First-principles data

When InSc<sub>2</sub>AlN<sub>4</sub> in P-4m2, No. 115 (+1.5% (001) biaxial strain, out-of-plane dimension fixed) is calculated with DFT (LDA) (remark: doubtful), the hole eff. mass (directional harmonic avg.) is 7.180 m_e. We ran LDA (VWN) on La<sub>2</sub>GeBr<sub>2</sub> in R-3m, No. 166 (at the lattice parameters of La<sub>2</sub>GeI<sub>2</sub>) (remark: doubtful) and found that its hole eff. mass (directional harmonic avg.) is 0.944 m_e. We ran DFT-PBEsol on Sc<sub>2</sub>Cl<sub>3</sub>Br<sub>3</sub> in Pm, No. 6 (remark: doubtful) and found that its hole eff. mass (directional harmonic avg.) is 0.737 m_e. We ran DFT (LDA) on CsAsF6 in R-3 (remark: doubtful) and found that its hole eff. mass (directional harmonic avg.) is 7.779 m_e. We ran DFT (r2SCAN) on B2PN in P-4m2 and found that its hole eff. mass (directional harmonic avg.) is 0.275 m_e, its VRH shear modulus G is 222.8 GPa, its isotropic Young's modulus in the Voigt–Reuss–Hill (VRH) scheme is 505.9 GPa, its C<sub>11</sub> is 524.0 GPa and its C<sub>12</sub> is 36.37 GPa. When Mg<sub>2</sub>AsI in P3m1, No. 156 is calculated with PW91, the hole eff. mass (directional harmonic avg.) is 0.279 m_e. When SiO<sub>2</sub> in C2, No. 5 is calculated with DFT-PBEsol (remark: doubtful), the hole eff. mass (directional harmonic avg.) is 4.661 m_e. When SnGeSi<sub>2</sub>O<sub>8</sub> in Pmmm, No. 47 (uniaxial strain ∥ [010]: +1.5%, transverse dimensions constant) is calculated with revPBE+D3(BJ), the hole eff. mass (directional harmonic avg.) is 1.495 m_e. We ran DFT-PBE on LiLaSn<sub>2</sub>O<sub>6</sub> in Fm-3m, No. 225 (remark: doubtful) and found that its hole eff. mass (directional harmonic avg.) is 1.228 m_e. When HfSeS in P3m1, No. 156 is calculated with DFT (r2SCAN), the hole eff. mass (directional harmonic avg.) is 0.331 m_e. We ran PBEsol+D3(BJ)-ATM on ZrTiO<sub>4</sub> in I-4m2, No. 119 (+2% (001) biaxial strain, out-of-plane dimension fixed) and found that its hole eff. mass (directional harmonic avg.) is 2.509 m_e, its E<sub>strain</sub> is 14.09 meV/atom and its mean in-plane stress σ<sub>∥</sub> (positive = tensile) is 8.513 GPa. When ilmenite-type MnGeO<sub>3</sub> is calculated with DFT (r2SCAN), the hole eff. mass (directional harmonic avg.) is 2.521 m_e and the largest single-site spin moment (m<sub>max</sub>) is 4.507 μ_B. In the lab, it shows an ordered moment of 4.6 μB (for Mn, at 4.2 K, by neutron diffraction, on a powder). We ran PBE+D3(BJ) on Zn<sub>6</sub>S<sub>5</sub>Se in P3m1, No. 156 and found that its hole eff. mass (directional harmonic avg.) is 0.411 m_e. We ran PW91 on Sc<sub>4</sub>YInN<sub>6</sub> in Pm, No. 6 and found that its hole eff. mass (directional harmonic avg.) is 0.424 m_e. We ran GLLB-SC on SnGe<sub>5</sub>N<sub>8</sub> in F-43m, No. 216 (uniaxial [001] strain of -0.8%) (remark: doubtful) and found that its hole eff. mass (directional harmonic avg.) is 0.951 m_e. We ran DFT-PBEsol on Ba<sub>2</sub>CaWO<sub>6</sub> in I4/m, No. 87 (ε<sub>biax</sub> = +1.2% in the (110) plane) (remark: doubtful) and found that its hole eff. mass (directional harmonic avg.) is 7.506 m_e. We ran r2SCAN+rVV10 on BaSrZr<sub>2</sub>O<sub>6</sub> in Pmm2, No. 25 (remark: doubtful) and found that its hole eff. mass (directional harmonic avg.) is 1.339 m_e. When AlNbC<sub>2</sub> in P6<sub>3</sub>mc, No. 186 (at the lattice parameters of GaNbC<sub>2</sub>) is calculated with DFT (r2SCAN) (remark: doubtful), the hole eff. mass (directional harmonic avg.) is 0.388 m_e. When La<sub>4</sub>Y<sub>2</sub>O<sub>9</sub> in C2/m, No. 12 (ε<sub>biax</sub> = -1.5% in the (100) plane) is calculated with DFT-PBEsol, the hole eff. mass (directional harmonic avg.) is 1.509 m_e, the E<sub>strain</sub> is 3.975 meV/atom and the mean in-plane stress σ<sub>∥</sub> (positive = tensile) is -2.902 GPa. We ran DFT-PBEsol on NaBiHf<sub>2</sub>O<sub>6</sub> in I-42m, No. 121 (remark: doubtful) and found that its hole eff. mass (directional harmonic avg.) is 1.458 m_e. We ran PW91 on BaAg<sub>2</sub>O<sub>2</sub> in I4<sub>1</sub>/amd, No. 141 (ε<sub>biax</sub> = -0.5% in the (110) plane) (remark: doubtful: the differences between the cells may be largely numerical noise or rounding) and found that its hole eff. mass (directional harmonic avg.) is 0.679 m_e. We ran rSCAN on Tl3SbS3 in R3m and found that its hole eff. mass (directional harmonic avg.) is 0.507 m_e. Experiment gives it a hole mass of 0.196 m_e (light holes, 10 K, from exciton line shapes in wavelength-modulated reflection). When Hf<sub>3</sub>ZrS<sub>7</sub>Se in Cm, No. 8 (uniaxial [010] strain of -1.2%) is calculated with PBE+D3(BJ), the hole eff. mass (directional harmonic avg.) is 0.302 m_e, the E<sub>strain</sub> is 1.426 meV/atom and the uniaxial stress (tension positive) is -1.672 GPa. We ran LDA (VWN) on Cs<sub>2</sub>LiGaCl<sub>6</sub> in Fm-3m, No. 225 (remark: doubtful) and found that its hole eff. mass (directional harmonic avg.) is 1.299 m_e.